Simulation summary

Compound; Symmetry; Theory; Result; experiment
Ba4Be4Si19; I-43m, cubic; HSE06; "B (HSE06) 79 GPa; elastic shear modulus μ at the HSE06 level 69 GPa; elastic modulus E at the HSE06 level 160 GPa"; -
Al2Ge2O7; P2/m; HSE06; "B (HSE06) 215 GPa; elastic shear modulus μ at the HSE06 level 117 GPa; elastic modulus E at the HSE06 level 298 GPa"; -
Cd2SbAs; Pca21; HSE06+D3; "B (HSE06) 60 GPa; elastic shear modulus μ at the HSE06 level 26 GPa; elastic modulus E at the HSE06 level 67 GPa; K/G 2.34; smallest directional shear modulus 16.6 GPa"; -
chalcopyrite ZnSiP2; I-42d; HSE06; "B (HSE06) 92 GPa; elastic shear modulus μ at the HSE06 level 58 GPa; elastic modulus E at the HSE06 level 143 GPa"; bulk modulus 97.5 GPa (powder)
Tl2SeS; P4/mbm; HSE06+D3; "B (HSE06) 34 GPa; elastic shear modulus μ at the HSE06 level 17 GPa; elastic modulus E at the HSE06 level 43 GPa; Debye-averaged speed of sound 1.57 km s⁻¹; smallest directional shear modulus 12.6 GPa"; -
zircon-type NbBO4; -; HSE06; "B (HSE06) 286 GPa; elastic shear modulus μ at the HSE06 level 162 GPa; elastic modulus E at the HSE06 level 409 GPa"; -